Calculated properties

PET-OMAD-S (machine-learned potential) gives 2H-silicon carbide (from an initial WZ structure) an elastic constant C44 of 155.6 GPa and an energy relative to the P63mc structure of 4.66 meV/atom.
MACE-MPA-0 (machine-learned potential) gives AlBN2 [No. 156] an elastic constant C44 of 100.1 GPa.
PET-MAD-S 1.6 (machine-learned potential) gives Ba2TiO4 [I4/mmm] an elastic constant C44 of 48.39 GPa.
PET-OMAD-S+D3(BJ) (machine-learned potential) predicts that In3GaTe2Se2 [No. 156] has an elastic constant C44 of 10.83 GPa.
SevenNet-l3i5 (machine-learned potential) gives ScAlN2 [No. 123] an elastic constant C44 of 169.2 GPa.
PET-OMat-S (machine-learned potential) predicts that Ga3P2As [No. 156] has an elastic constant C44 of 40.64 GPa.
MACE-MPA-0 (machine-learned potential) gives TaW3Si8 [I4/mmm] an elastic constant C44 of 174.6 GPa, a Poisson's ratio (Hill average) of 0.236, a longitudinal speed of sound in a polycrystal of 7.427 km/s, a transverse speed of sound in a polycrystal of 4.365 km/s and an elastic Debye temperature of 602.5 K.
Experiment gives LaS (Fm-3m) a Debye temperature of 276 K (NaCl type, calorimetric, from specific heat at helium temperatures). PW91 predicts that rock-salt lanthanum monosulfide [No. 225] has an elastic constant C44 of 22.62 GPa, a Poisson's ratio (Hill average) of 0.288, a longitudinal speed of sound in a polycrystal of 4.913 km/s, a transverse speed of sound in a polycrystal of 2.680 km/s and an elastic Debye temperature of 301.4 K.
SevenNet-0 (machine-learned potential) gives KCuMnN2 [P-4m2] an elastic constant C44 of 3.58 GPa.
PET-OMAD-S (machine-learned potential) gives Ga2Al3BP6 [P3m1] an elastic constant C44 of 38.46 GPa, a Poisson's ratio (Hill average) of 0.282, a Vickers hardness (empirical estimate) of 6.694 GPa, a longitudinal speed of sound in a polycrystal of 6.900 km/s, a transverse speed of sound in a polycrystal of 3.804 km/s and an elastic Debye temperature of 474.4 K.
Experimentally, CoSi2 (Fm-3m) has a C44 of 84 GPa (single crystal, 298 K, ultrasonic) and a Debye temperature of 520 K (calorimetric, low-temperature specific heat). optB88-vdW gives fluorite-type cobalt disilicide [No. 225] an elastic constant C44 of 76.90 GPa, a Poisson's ratio (Hill average) of 0.338, a longitudinal speed of sound in a polycrystal of 7.024 km/s, a transverse speed of sound in a polycrystal of 3.473 km/s and an elastic Debye temperature of 494.4 K.
MACE-MPA-0 (machine-learned potential) gives CuAlCr2Te6 [No. 146] an elastic constant C44 of 9.56 GPa.
PET-OMat-S (machine-learned potential) predicts that LiPt6Pd [No. 123] has an elastic constant C44 of 91.36 GPa.
PET-OMat-S (machine-learned potential) gives Hf4Ti2SiGeO16 [No. 115] an elastic constant C44 of 52.34 GPa.
GFN1-xTB (tight binding) predicts that Pb4CdSe5 [No. 139] has an elastic constant C44 of 11.65 GPa and a Poisson's ratio (Hill average) of 0.323.
PET-OMat-S (machine-learned potential) predicts that In4PAsSb2 [No. 82] has an elastic constant C44 of 31.39 GPa.
SevenNet-0 (machine-learned potential) gives SnHfO2S [No. 123] an elastic constant C44 of 25.84 GPa, a Poisson's ratio (Hill average) of 0.303, a longitudinal speed of sound in a polycrystal of 5.442 km/s, a transverse speed of sound in a polycrystal of 2.892 km/s and an elastic Debye temperature of 373.2 K.
Stillinger-Weber (force field) gives Cd2HgZn3S6 [No. 156] an elastic constant C44 of 26.88 GPa.
GGA-PBE predicts that HgCd3S3Se [No. 156] has an elastic constant C44 of 13.73 GPa, a Poisson's ratio (Hill average) of 0.358, a longitudinal speed of sound in a polycrystal of 3.628 km/s, a transverse speed of sound in a polycrystal of 1.707 km/s and an elastic Debye temperature of 190.1 K.
rev-vdW-DF2 predicts that BSb [P-6m2] has an elastic constant C44 of 5.15 GPa.
PET-OMat-S (machine-learned potential) predicts that Mg2PbAsBr3 [No. 123] has an elastic constant C44 of 15.17 GPa.
MACE-MPA-0 (machine-learned potential) gives In4Al2N5P [No. 156] an elastic constant C44 of 42.18 GPa, a Poisson's ratio (Hill average) of 0.318, a Vickers hardness (empirical estimate) of 7.040 GPa, a longitudinal speed of sound in a polycrystal of 5.684 km/s, a transverse speed of sound in a polycrystal of 2.936 km/s and an elastic Debye temperature of 390.7 K.
PET-OMAD-S (machine-learned potential) predicts that Ca2ZnP2 [I4/mmm] has an elastic constant C44 of 3.94 GPa and a Poisson's ratio (Hill average) of 0.329.
MACE-MPA-0+D3(BJ) (machine-learned potential) gives Al3GaSe6 [R3] an elastic constant C44 of 23.83 GPa, a Poisson's ratio (Hill average) of 0.327, a longitudinal speed of sound in a polycrystal of 4.801 km/s, a transverse speed of sound in a polycrystal of 2.437 km/s and an elastic Debye temperature of 297.5 K.
MACE-MPA-0 (machine-learned potential) gives RbGaTe2 [P63/mmc] an elastic constant C44 of 15.27 GPa, a Poisson's ratio (Hill average) of 0.285, a longitudinal speed of sound in a polycrystal of 2.965 km/s, a transverse speed of sound in a polycrystal of 1.626 km/s and an elastic Debye temperature of 168.6 K.
PET-OMat-S+D3(BJ) (machine-learned potential) gives In2AlPAs2 [No. 119] (cell parameters taken from In2GaPAs2) an elastic constant C44 of 40.71 GPa, a Poisson's ratio (Hill average) of 0.289, a longitudinal speed of sound in a polycrystal of 4.642 km/s, a transverse speed of sound in a polycrystal of 2.529 km/s and an elastic Debye temperature of 284.8 K.
PET-OMat-S (machine-learned potential) predicts that Ti2RuNiSi2 [No. 166] has an elastic constant C44 of 66.53 GPa, a Poisson's ratio (Hill average) of 0.366, a longitudinal speed of sound in a polycrystal of 5.987 km/s, a transverse speed of sound in a polycrystal of 2.755 km/s and an elastic Debye temperature of 370.3 K.
Experiment gives Ag (Fm-3m) a C44 of 46 GPa (cubic, single crystal, 298 K), a Poisson's ratio of 0.37 (polycrystal, 295 K), a longitudinal speed of sound of 3600 m/s (typical value), a transverse speed of sound of 1.6 km/s (isotropic) and a Debye temperature of 226 K (from elastic constants, T to 0 K). AM05 predicts that Ag (silver) has an elastic constant C44 of 54.30 GPa, a Poisson's ratio (Hill average) of 0.360, a longitudinal speed of sound in a polycrystal of 3.880 km/s, a transverse speed of sound in a polycrystal of 1.813 km/s and an elastic Debye temperature of 238.0 K.
PET-OMat-S (machine-learned potential) predicts that AgCu2Co [No. 187] has an elastic constant C44 of 33.73 GPa, a Poisson's ratio (Hill average) of 0.355, a longitudinal speed of sound in a polycrystal of 4.531 km/s, a transverse speed of sound in a polycrystal of 2.146 km/s and an elastic Debye temperature of 303.8 K.
SevenNet-0 (machine-learned potential) predicts that IrCuAl2 [No. 123] has an elastic constant C44 of 39.83 GPa, a Poisson's ratio (Hill average) of 0.446, a longitudinal speed of sound in a polycrystal of 4.755 km/s, a transverse speed of sound in a polycrystal of 1.483 km/s and an elastic Debye temperature of 210.0 K.
PET-OMat-S (machine-learned potential) gives Be2Cd3S4Te [No. 119] an elastic constant C44 of 13.74 GPa, a Poisson's ratio (Hill average) of 0.372, a longitudinal speed of sound in a polycrystal of 4.296 km/s, a transverse speed of sound in a polycrystal of 1.941 km/s and an elastic Debye temperature of 230.8 K.
PET-OMat-S (machine-learned potential) gives PbCdSeTe [No. 156] an elastic constant C44 of 2.09 GPa, a Poisson's ratio (Hill average) of 0.451, a longitudinal speed of sound in a polycrystal of 2.532 km/s, a transverse speed of sound in a polycrystal of 0.757 km/s and an elastic Debye temperature of 75.87 K.